Computed values

When K2MgH4 (I4/mmm) is calculated with r2SCAN+rVV10, the density ρ is 1.65 g cm⁻³, the energy above the convex hull of competing phases is -5 meV/atom and the atomisation energy per atom is 2.23 eV atom⁻¹.
When MgNiO2 (P4/mmm) (temperature: 300) is calculated with Boltzmann equation in r2SCAN+U (remark: without scattering by spins), the κ_lat along the lowest-conductivity axis (T = 300 K, BTE, r²SCAN+U) is 42.74 W/m-K.
We ran r²SCAN on gallium antimonate (I41md) and found that its calculated smallest direct band-gap energy E_g,dir is 1.73 eV.
We ran r²SCAN on InAlO2 (R-3m) and found that its bandwidth of hyperbolic dispersion is 0.00 eV, its C* (CIE L*C*h) is 9, its lightness L* is 63, its redness (a*) is 2, its b* is -9 and its solar absorptance α_s (flat surface) is 68 %.
We ran r²SCAN on Sc2CdZn (Fm-3m) and found that its density ρ is 5.49 g cm⁻³, its energy above the convex hull of competing phases is 27 meV/atom, its atomisation energy per atom is 2.99 eV atom⁻¹ and its density of states at the Fermi energy is 0.79 per eV per atom.
When KW3S3 (P63/m) is calculated with r²SCAN, the lowest plasma energy E_p over electric-field directions is 0.04 eV, the intermediate principal plasma energy normalized to the largest is 0.01, the solar absorptance α_s (flat surface) is 68 %, the visible light transmittance of a film 200 nm thick is 7 %, the LSPR quality factor −ε′/ε″ (λ = 555 nm) is 0.00 and the 555 nm reflectivity is 31 %.
When LiTiIrSn (F-43m) is calculated with r2SCAN+rVV10, the V/N is 15.3 Å³/atom.
When the (310) surface of NaAsTe2 (I41md) is calculated with r²SCAN, the surface energy is 0.23 J m⁻².
We ran r2SCAN+rVV10 on Pd2HfS6 (P-3m1) and found that its density ρ is 5.48 g cm⁻³, its energy above the convex hull of competing phases is 78 meV/atom and its atomisation energy per atom is 4.54 eV atom⁻¹.
We ran G0W0 from r2SCAN (with r2SCAN's spin-orbit coupling added) on zinc titanium nitride (P-4m2) and found that its calculated E_g^dir (G0W0+SOC) is 3.93 eV and its calculated direct QP gap minus fundamental QP gap (G_0W_0, SOC included) is 1.28 eV.
We ran r²SCAN on Li3MgNiO2F3 (P2/m) and found that its G is 74 GPa and its E is 182 GPa.
We ran HSE06, on the structure from r2SCAN+rVV10, of the electrons alone, at long wavelengths on Bi3TaO7 (C2221) and found that its HSE06-calculated refractive-index anisotropy Δn is 0.044 and its refractive index n (HSE06) is 2.377.
When Ga3Al3O8 (P-1) is calculated with r²SCAN, the V/N is 12.0 Å³/atom.
We ran r2SCAN+rVV10 on the (010) facet of (C2H6)(CH4)(HCl)2(PCl2F) (P1) and found that its surface energy is 0.06 J m⁻².
We ran r2SCAN+D4 on silicon ditelluride (R-3m) and found that its enthalpy of formation is 0.05 eV atom⁻¹.
When WMn2 (P63/mmc) is calculated with r²SCAN, the solar absorptance α_s (flat surface) is 40 %, the visible light transmittance of a film 10 nm thick is 14 %, the LSPR quality factor −ε′/ε″ (λ = 633 nm) is 0.00, the 633 nm reflectivity is 58 %, the avg. imaginary dielectric constant from band-to-band transitions (800–2500 nm) is 50.7 and the spectrally averaged (700–1350 nm) volume-normalised absorption of a small nanosphere in water is 3.5 μm² per μm³.
We ran DD-r2SCANH with spin-orbit coupling on AlSiAs (P3m1) and found that its calculated E_gap is 1.73 eV.
When lanthanum hexaboride (Pm-3m) is calculated with r²SCAN, the V/N is 10.2 Å³/atom. As measured, LaB6 (Pm-3m) has a volume of 10.26 Å³/atom (diffraction).
When Li2La2Pr4Ga (I4/mmm) is calculated with r²SCAN, the bulk modulus B is 27 GPa.
We ran G0W0 from PBEsol on Fe2Pd (Fd-3m) and found that its G0W0/PBEsol hot-electron lifetime at 2 eV is 3.1 fs, its electron inelastic mean free path at 2 eV (G0W0 on top of PBEsol) is 0.9 nm, its electron inelastic mean free path at 5 eV (G0W0 on top of PBEsol) is 1.1 nm, its hole lifetime at 2 eV (G0W0 on PBEsol) is 3.3 fs, its hole inelastic mean free path at 2 eV (G0W0 on top of PBEsol) is 0.6 nm and its IMFP of majority-spin electrons relative to minority-spin electrons at 2 eV (single-shot GW, PBEsol orbitals) is 10.4.
We ran HSE06 on chalcopyrite zinc tin phosphide and found that its calculated smallest direct band-gap energy E_g,dir is 1.69 eV, its calculated band gap including spin-orbit coupling is 1.66 eV, its density ρ is 4.48 g cm⁻³ and its energy above the convex hull of competing phases is -18 meV/atom. In the lab, it shows a band gap of 1.66 eV (298 K, direct), a band gap of 1.6 eV (chalcopyrite, direct, approximate value) and a density of 4.53 g/cm³ (chalcopyrite, from lattice constants).
When NaLaZr2N4 (R-3m) (temperature: 300, bands: hse06, carriers: electrons, doping: 19) is calculated with strained cells' stresses (r2SCAN), the P-wave modulus M as provided to AMSET is 223 GPa.
When Sr6YAl(BO3)6 (R-3) is calculated with HSE06, the calculated smallest direct band-gap energy E_g,dir is 6.85 eV and the calculated band gap including spin-orbit coupling is 6.82 eV.
We ran r²SCAN on a (01-12)-oriented CaScAsF2 surface (P3m1) and found that its surface energy is 0.64 J m⁻².
When Gd2CuTiO6 (P21/m) is calculated with r²SCAN, the G is 77 GPa and the E is 200 GPa.
When K2Cu3Se3 (Cmcm) is calculated with r2SCAN+rVV10, the lowest plasma energy E_p over electric-field directions is 0.07 eV, the intermediate principal plasma energy normalized to the largest is 0.83, the solar absorptance α_s (flat surface) is 64 %, the visible light transmittance of a film 10 nm thick is 96 %, the LSPR quality factor −ε′/ε″ (λ = 633 nm) is 0.00 and the 633 nm reflectivity is 4 %.
When IrMo2O6 (P42/mnm) is calculated with SCAN, the V/N is 10.9 Å³/atom.
We ran TASK on BaAgTeF (P4/nmm) and found that its calculated energy difference ΔE_g between the smallest direct and fundamental band gaps in TASK is 0.00 eV.
When ScWB4 (Pbam) (temperature: 600, bands: hse06) is calculated with Boltzmann transport with scattering in proportion to the density of states (r2SCAN's bands fitted to HSE06's, with spin-orbit coupling), the undoped Seebeck coefficient at 600 K (scattering rate proportional to the DOS) is 176 μV K⁻¹.
When Cu3Al (I4/mmm) is calculated with r²SCAN, the density ρ is 7.50 g cm⁻³, the energy above the convex hull of competing phases is 2 meV/atom, the atomisation energy per atom is 4.02 eV atom⁻¹ and the density of states at the Fermi energy is 0.31 per eV per atom.
We ran GGA-PBEsol on a (310)-oriented AgIn3 surface (Pm-3m) (remark: perhaps lowered by a distortion) and found that its surface energy is 0.44 J m⁻².
We ran r2SCAN, from the optical spectrum on Ba5O4 (I4/mmm) and found that its conduction-electron plasma energy is 2.61 eV.